When SnSe2 (P-3m1) is measured, the volume is 25.64 Å³/atom (diffraction). Within r2SCAN+rVV10, SnSe2 (tin(IV) selenide) (R-3m, #166) is found to have an atomic volume of 26.8 Å3/atom.
Within r²SCAN, Cu6TeSe6 (R-3m, #166) is found to have an atomic volume of 21.0 Å3/atom.
Within r²SCAN, HfNbBN (R3m, #160) is found to have an atomic volume of 12.1 Å3/atom.
As measured, CuO (C2/c) has a volume of 10.13 Å³/atom (diffraction). Within LDA, CuO (copper(II) oxide) (P4_2/mmc, #131) is found to have an atomic volume of 10.3 Å3/atom.